Compound & Symmetry & Case & Functional & Remark & Result & experimental value \\
\hline
orthorhombic Ba2O(SO4) & Ibam & - & r²SCAN & - & calculated band gap 3.5 eV & - \\
orthorhombic iron diboride & Pnma & temperature: 900 & scattering in proportion to the density of states in r2SCAN & - & S (undoped, T = 900 K, τ⁻¹ ∝ DOS) 370 μV/K & - \\
monoclinic CsLu4F13 & Cm & - & r2SCAN0 & - & total magnetic moment per atom 0.0 μB/atom & - \\
cubic Sr3Ir4Pb13 & Pm-3n & - & r²SCAN & - & B0 66 GPa & - \\
orthorhombic LiAl2Te3I & Pma2 & - & r2SCAN+rVV10 & - & formation enthalpy -0.7 eV/atom & - \\
orthorhombic Tb11Au4In9 & Cmmm & - & r²SCAN & - & cell volume per atom 25 Å3/atom & - \\
cubic cobalt rhodium oxide & Fd-3m & - & HSE & - & maximum local magnetic moment 2.52 μB; spontaneous magnetization 0.00 T; magnetic energy difference ΔE = E_other − EFM (lowest-energy other order) -4 meV per magnetic atom & ordered moment 3.11 μB (for Co, at 4 K, by neutron diffraction, on a powder) \\
V2RuN & P63/mmc & - & r²SCAN & - & mass density 8.10 g/cm3; energy above the lowest-energy combination of other phases 48 meV/atom; cohesive energy per atom 5.91 eV/atom; density of states at the Fermi level 0.57 per eV per atom & - \\
monoclinic Zr2NiP(111) surface & P2_1/m & ISPIN = 1 & r²SCAN & - & work function Φ 3.8 eV & - \\
tetragonal Ba3Y2O6 & I4/mmm & - & r²SCAN & - & B0 91 GPa & - \\
tetragonal NbCuSi & P4/nmm & - & r²SCAN & - & mass density 7.33 g/cm3; energy above the lowest-energy combination of other phases -31 meV/atom; cohesive energy per atom 5.52 eV/atom; density of states at the Fermi level 0.15 per eV per atom & - \\
monoclinic Na2Sn2S3(001) surface & C2/m & - & r2SCAN+rVV10 & - & E_surf 0.1 J m⁻² & - \\
orthorhombic AgGaTeSe & I2_12_12_1 & - & r2SCAN+rVV10 & - & formation enthalpy -0.4 eV/atom & - \\
monoclinic BiInS3 & P2_1/m & - & r2SCAN+rVV10 & - & mass density 5.62 g/cm3; energy above the lowest-energy combination of other phases 29 meV/atom; cohesive energy per atom 3.46 eV/atom & - \\
orthorhombic TaWSi & Pnma & - & the RPA on formation and cohesion (on r2SCAN's orbitals) & - & RPA atomization energy per atom 7.32 eV/atom; formation energy E_f at the RPA level -0.331 eV/atom & - \\
triclinic Ni5(PO4)4 & P-1 & - & r2SCAN+U & - & G 43.1 GPa; modulus of elasticity 110 GPa & - \\
tetragonal Ni3Cu & I4/mmm & - & r²SCAN & - & formation enthalpy 0.0 eV/atom & - \\
Sr2Sc2(B2O5)(BO3)2 & P-1 & - & r²SCAN & - & G 53 GPa; modulus of elasticity 137 GPa & - \\
cubic MnHfF6 & Fm-3m & - & r²SCAN & the magnetic order is undecided & maximum local magnetic moment 4.26 μB; spontaneous magnetization 0.42 T; magnetic energy difference ΔE = E_other − EFM (lowest-energy other order) -1 meV per magnetic atom & - \\
hexagonal Ti3Se4 & P6_3/m & - & r²SCAN & - & G 41 GPa; modulus of elasticity 99 GPa & - \\
Y4CoSn8 & Pmm2 & - & r²SCAN & - & cell volume per atom 25 Å3/atom & - \\
cubic VRuBe4 & F-43m & - & the RPA on formation and cohesion (on r2SCAN's orbitals) & - & formation energy E_f at the RPA level -0.448 eV/atom & - \\
rhombohedral Sc3MgIr4 & R-3m & - & r²SCAN & - & total magnetic moment per atom 0.0 μB/atom & - \\
tetragonal Ba3In2O6 & I4/mmm & light: lamp, lifetime: 1, gap: G0W0, bands: semilocal & G0W0 from r2SCAN, with r2SCAN's spin-orbit correction & - & calculated band gap Eg in the photovoltaic cell 2.52 eV & band gap 2.8 eV (tetragonal, powder) \\
perovskite PrVO3 & - & - & HSE & 4f levels left out & calculated band gap 2.8 eV & - \\
tetragonal nido-pentaborane(100) surface & I4mm & - & r²SCAN & - & E_surf 0.0 J m⁻² & - \\
orthorhombic hafnium pentatelluride & Cmcm & - & optB86b-vdW & - & cell volume per atom 33 Å3/atom & volume 32.95 Å³/atom (diffraction) \\
CdS2O3·2H2O & P21/c & - & r2SCAN+rVV10 & - & cell volume per atom 11 Å3/atom & volume 11.69 Å³/atom (293 K, diffraction) \\
Ca3AlN3 & P21/c & - & diffusion Monte Carlo on cohesion (with LDA's fixed nodes, against r2SCAN) & - & DMC correction to E_coh -0.13 eV/atom & - \\
orthorhombic Ba3AlS4Cl & Pnma & - & G0W0 with the Bethe-Salpeter equation (from r2SCAN) & - & lowest direct exciton energy (G0W0+BSE) 4.73 eV; calculated exciton binding energy Eb accounted for in the optical band gap 0.44 eV & - \\
tetragonal HfNi2Al5(001) surface & I4/mmm & ISPIN = 1 & r²SCAN & - & E_surf 2.0 J m⁻² & - \\
tetragonal Zr5Co4Ni(101) surface & P4/mmm & - & r²SCAN & - & E_surf 2.3 J m⁻² & - \\